BiAl2Se4 (P4/nnc) was studied in r²SCAN and r²SCAN+rVV10, where its optical dielectric constant equals 7.02, its lattice contribution to the permittivity ε_latt equals 7.35, its refractive index equals 2.65, its optical anisotropy Δn equals 0.181, its below-bandgap Fresnel reflectance equals 0.204 and its αe equals 30.1 Å³ per formula unit.
Within HSE06, 4H-aluminum nitride is found to have an optical dielectric constant of 4.18, a refractive index of 2.04, an optical anisotropy Δn of 0.023, a below-bandgap Fresnel reflectance of 0.118 and an αe of 2.56 Å³ per formula unit. Experimentally, AlN (wurtzite, P63mc) has a refractive index of 2.15 (300 K, infrared). Experimentally, AlN (zinc blende, F-43m) has an electronic permittivity of 4.2.
Zn2In2S5 (R3m) was studied in r²SCAN and r²SCAN+rVV10, where its optical dielectric constant equals 7.21, its lattice contribution to the permittivity ε_latt equals 5.11, its refractive index equals 2.69, its optical anisotropy Δn equals 0.159, its below-bandgap Fresnel reflectance equals 0.209 and its αe equals 31.6 Å³ per formula unit.
Within HSE06, Al4SrBaO8 (Imm2) is found to have an optical dielectric constant of 2.79, a refractive index of 1.67, an optical anisotropy Δn of 0.016, a below-bandgap Fresnel reflectance of 0.063 and an αe of 17.3 Å³ per formula unit.
Within r²SCAN and r²SCAN+rVV10, SrSn2O3 (Pcca) is found to have an optical dielectric constant of 3.92, a refractive index of 1.98, an optical anisotropy Δn of 0.177, a below-bandgap Fresnel reflectance of 0.108, an αe of 15.9 Å³ per formula unit and a highest infrared-active longitudinal optical mode frequency of 567 cm^-1.
Within r²SCAN and r²SCAN+rVV10, SnAu2BaSe4 (I222) is found to have an optical dielectric constant of 7.44, a lattice contribution to the permittivity ε_latt of 5.38, a refractive index of 2.73, an optical anisotropy Δn of 0.434, a below-bandgap Fresnel reflectance of 0.215 and an αe of 37.5 Å³ per formula unit.
cubic scandium nitride was studied in r2SCAN, where its optical dielectric constant equals 10.2, its lattice contribution to the permittivity ε_latt equals 39.7, its refractive index equals 3.20, its optical anisotropy Δn equals 0.000, its below-bandgap Fresnel reflectance equals 0.274 and its αe equals 4.10 Å³ per formula unit. Experimentally, ScN (Fm-3m) has a refractive index of 2.46. Experimentally, ScN (Fm-3m) has an electronic permittivity of 8.3 (film, spectroscopic ellipsometry).
Within r²SCAN+U and HSE06, NiMg14CuO16 (P4/mmm) is found to have an optical dielectric constant of 3.26, a lattice contribution to the permittivity ε_latt of 6.79, a refractive index of 1.80, an optical anisotropy Δn of 0.042, a below-bandgap Fresnel reflectance of 0.082 and an αe of 30.4 Å³ per formula unit.
Within HSE06, Hf2SrBaO6 (I-42m) is found to have an optical dielectric constant of 4.01, a refractive index of 2.00, an optical anisotropy Δn of 0.016, a below-bandgap Fresnel reflectance of 0.111 and an αe of 16.9 Å³ per formula unit.
Within HSE06, Mg3Se2S (Cc) is found to have an optical dielectric constant of 4.10, a refractive index of 2.02, an optical anisotropy Δn of 0.001, a below-bandgap Fresnel reflectance of 0.115 and an αe of 18.0 Å³ per formula unit.
IrAgS2 (P21/m) was studied in r2SCAN, where its optical dielectric constant equals 10.9, its lattice contribution to the permittivity ε_latt equals 0.22, its refractive index equals 3.31, its optical anisotropy Δn equals 0.086, its below-bandgap Fresnel reflectance equals 0.287 and its αe equals 14.4 Å³ per formula unit.
LaPS (Pnma) was studied in HSE06, where its optical dielectric constant equals 8.67, its refractive index equals 2.94, its optical anisotropy Δn equals 0.212, its below-bandgap Fresnel reflectance equals 0.243 and its αe equals 12.0 Å³ per formula unit.